First-principles data

MACE-MPA-0 (machine-learned potential) predicts that V4N2PAs (P-6m2) has a lowest zone-center optical phonon frequency (negative if imaginary) of 97.62 cm-1.

In the lab, unstrained LiNbO3 (R3c) shows a static permittivity of 28 (single crystal, 298 K, component along modulating field). r²SCAN predicts that ferroelectric LiNbO3 (R3c) (+2% biaxial strain in the (0001) plane) has an ε(0) of 38.

r²SCAN predicts that Mg2ZrAu4Ge (P4/mmm) has a ΔHf of -0.4 eV/atom.

As measured, BeO (P63mc) has a volume of 6.90 Å³/atom (diffraction). PET-OMat-S+D3(BJ) (machine-learned potential) gives beryllium oxide (I4/m) an average volume per atom of 8 A^3/atom.

optB86b-vdW predicts that Mg2AgInSe4 (I-42m) (-0.75% biaxial strain in the (100) plane) has a calculated Eg of 1.1 eV.

r²SCAN predicts that AlSn2GeC3N (Pm) has an average volume per atom of 14 A^3/atom.

GGA-PBEsol predicts that Mo3W2Ru (P4/mmm) (on the lattice of Ta3W2Ru) has a ρλ along the c-axis of 12.82 10⁻¹⁶ Ω m².

r²SCAN predicts that CaLiYIn (F-43m) has a lowest zone-center optical phonon frequency (negative if imaginary) of 113.0 cm-1.

SevenNet-l3i5 (machine-learned potential) gives RbAuSe2 (P4/mbm) an average volume per atom of 31 A^3/atom.

GGA-PBEsol predicts that TiTaNbRu3 (P3m1) has a directionally averaged bare plasma frequency of 4.364 eV, an unscreened plasma energy in the basal plane of 4.107 eV, an intraband plasma energy for polarisation parallel to the c axis of 4.838 eV, a ⟨ρλ⟩ (orientational average) of 8.349 10⁻¹⁶ Ω m², a basal-plane ρλ of 9.060 10⁻¹⁶ Ω m² and a ρλ along the c-axis of 7.216 10⁻¹⁶ Ω m².

HSE gives LaGd2Pb9 (P-3m1) a ΔHf of -0.4 eV/atom.

PET-MAD-S 1.6 (machine-learned potential) gives Hf2CS (R-3m) an incompressibility of 167 GPa.

SevenNet-0 (machine-learned potential) gives Eu4SSe2Te (Cmmm) an incompressibility of 39 GPa.

r²SCAN predicts that AlIn3N4 (P-43m) has a calculated density of 6.284 g/cc, a ⟨dNN⟩ of 2.008 angstrom, a lattice constant a of 4.834 angstrom, an average distance between Al and its 4 nearest neighbours of 1.917 angstrom and an average distance between In and its 4 nearest neighbours of 2.158 angstrom.

In experiments on Y2O3 (Ia-3), the optical gap is 5.61 eV (polycrystal, Tauc analysis of the UV absorption edge). HSE gives A-type yttria (P-3m1) a calculated minimum vertical band gap of 5.950 eV.

HSE predicts that Mg4ZnS5 (I4/m) has a calculated minimum vertical band gap of 3.221 eV.

GGA-PBEsol gives CsAgO2 (C2/c) (on the lattice of RbAgO2) (remark: without LO-TO splitting) a highest-frequency Γ mode without LO–TO splitting of 603 cm-1.

r²SCAN predicts that tungsten dioxide (Fm-3m) (+0.5% biaxial strain in the (001) plane) has a basal-plane ρλ of 5.846 10⁻¹⁶ Ω m², a ρλ along the c-axis of 5.120 10⁻¹⁶ Ω m², an E_strained − E_unstrained of -0.013 meV atom⁻¹ and a ⟨σ∥⟩ (tension positive) of 0.235 GPa.

r²SCAN gives V2Co3Ni (Cmmm) (at 10 GPa) (remark: without LO-TO splitting) a highest-frequency Γ mode without LO–TO splitting of 333 cm-1.

GGA-PBEsol predicts that Ba3SiS4O (R3m) (on the lattice of Ba3GeS4O) has a lowest zone-center optical phonon frequency (negative if imaginary) of 34.68 cm-1.

r²SCAN predicts that Ba2HfPtO6 (Fm-3m) has a calculated density of 9.007 g/cc, a ⟨dNN⟩ of 2.204 angstrom, a lattice constant a of 8.187 angstrom and an average distance from the Hf site to its 6 nearest neighbors of 2.068 angstrom.

HISS predicts that TiN (P-6m2) (remark: without LO-TO splitting) has a highest-frequency Γ mode without LO–TO splitting of 513 cm-1.

HSE gives molybdenum monocarbide (P21/m) an average volume per atom of 11 A^3/atom.

r²SCAN predicts that SrCaAuAg (Amm2) has a ΔHf of -0.6 eV/atom.